{"compound": "AlGa3Sb4", "space_group": "Amm2, orthorhombic", "system": "P = 1.5 GPa", "method": "WC", "calculated minimum direct band gap [eV]": 0.271}
{"compound": "zinc-blende GaN", "space_group": "F-43m", "system": "+1.5% uniaxial strain along [111], other dimensions held", "method": "GFN1-xTB (tight binding)", "remark": "without LO-TO splitting", "ω_max(Γ) [1/cm]": 404, "expt.": "unstrained GaN (F-43m): highest zone-centre phonon = 552 cm⁻¹"}
{"compound": "HfRhGe", "space_group": "P-62m", "system": "+2% uniaxial strain along [0001]", "method": "DFT-LDA", "cell volume per atom [A^3/atom]": 16}
{"compound": "CdNiLu4", "space_group": "F-43m, cubic", "method": "GGA-PBE", "cell volume per atom [A^3/atom]": 24}
{"compound": "Cr3PO7", "space_group": "R3m, rhombohedral", "method": "HSE", "net spin moment [μB/atom]": 0.8}
{"compound": "lead manganite (PbMnO3)", "space_group": "P63/mmc, hexagonal", "method": "DFT-LDA", "remark": "without LO-TO splitting", "ω_max(Γ) [1/cm]": 693}
{"compound": "matlockite-type BaFI", "space_group": "P4/nmm", "system": "-0.75% uniaxial strain along [110]", "method": "GGA-PBE", "average electron effective mass [m_e]": 0.53}
{"compound": "SnSiGe", "space_group": "Cm, monoclinic", "system": "under biaxial strain of -0.8% in the (100) plane", "method": "GGA-PBE", "cell volume per atom [A^3/atom]": 26}
{"compound": "MoLa2SbSe2", "space_group": "P-4m2, tetragonal", "system": "P = 2 GPa", "method": "GGA-PBE", "relative volume change [%]": -2.787}
{"compound": "Ga2BAs3", "space_group": "P3m1, trigonal", "system": "P = 1 GPa", "method": "r²SCAN", "calculated minimum direct band gap [eV]": 0.353}
{"compound": "C2SiN4", "space_group": "Pm, monoclinic", "method": "GGA-PBEsol", "ρ [g cm⁻³]": 3.447, "average nearest-neighbor distance [angstrom]": 1.502, "unit-cell parameter a [angstrom]": 6.670, "cell parameter along the b axis [angstrom]": 2.590, "lattice constant c [angstrom]": 6.740, "∠(a, c) of the conventional cell [°]": 116.5}
{"compound": "NbTaN2", "space_group": "P-6, hexagonal", "system": "under biaxial strain of -0.8% in the (0001) plane", "method": "GGA-PBE", "electronic density of states near the Fermi level (within about 0.4 eV) [states/eV per atom]": 0.125}
{"compound": "ZrHfCN", "space_group": "Cm, monoclinic", "method": "TPSS", "remark": "doubtful: it includes the strain energy of another functional's geometry", "energy measured from that of the P2/m ordering with an unlike-pair fraction of 25% [meV per atom]": -0.021}
{"compound": "Nb2TaC3", "space_group": "I4/mmm, tetragonal", "method": "GGA-PBE", "calculated Eg [eV]": 0.0}
{"compound": "CuPt-ordered AlGaAs2", "space_group": "R3m, rhombohedral", "system": "-3% strain applied along the [1-100] axis", "method": "GGA-PBE", "strain energy per atom [meV per atom]": 7.112, "σ_uniaxial (tensile > 0) [GPa]": -3.153}
{"compound": "NiAg2PtSi4", "space_group": "Pm, monoclinic", "method": "MACE-MPA-0 (machine-learned potential)", "lowest q = 0 optical phonon frequency ν_opt (minus sign if imaginary) [1/cm]": 28.40}
{"compound": "Ni4Pt2FeMn", "space_group": "C2/m, monoclinic", "system": "+1.5% strain applied along the [001] axis", "method": "GGA-PBE", "cell volume per atom [A^3/atom]": 13}
{"compound": "rubidium molybdate (Rb2MoO4)", "space_group": "C2/m, monoclinic", "system": "uniaxial strain ∥ [100]: +2.25%, transverse dimensions constant", "method": "GGA-PBE", "remark": "doubtful", "average electron effective mass [m_e]": 2.14}
{"compound": "CSi3", "space_group": "P3m1", "method": "r²SCAN", "electronic density of states near the Fermi level (within about 0.2 eV) [states/eV per atom]": 0.220, "average vF [10⁵ m/s]": 5.591}
{"compound": "Bi4Se3Te3", "space_group": "Pm", "method": "PBE+D3(BJ)", "unit-cell parameter a [angstrom]": 11.81, "cell parameter along the b axis [angstrom]": 4.231, "lattice constant c [angstrom]": 12.22, "ρ [g cm⁻³]": 7.916, "average nearest-neighbor distance [angstrom]": 2.891, "∠(a, c) of the conventional cell [°]": 90.75}
{"compound": "K2NiF4-type RuBa2O4", "space_group": "I4/mmm, tetragonal", "method": "GGA-PBEsol", "electronic density of states near the Fermi level (within about 0.2 eV) [states/eV per atom]": 0.568}
{"compound": "In5P2As3", "space_group": "Imm2, orthorhombic", "method": "PBEsol+D3(BJ)", "calculated Eg [eV]": 0.0, "expt.": "In5P2As3 (alloy, F-43m): band gap = 0.79 eV (film, 77 K, photoluminescence)"}
{"compound": "CoNa5SO2", "space_group": "P4/mmm, tetragonal", "system": "-1.5% (001) biaxial strain, out-of-plane dimension fixed", "method": "PBE+U", "largest local magnetic moment (spin contribution) [μB]": 1.922}
{"compound": "NbWO4", "space_group": "Cmmm", "system": "+6.75% shear strain between [001] and [100]", "method": "GGA-PBEsol", "strain energy per atom [meV per atom]": 21.72, "shear stress σs [GPa]": 9.022}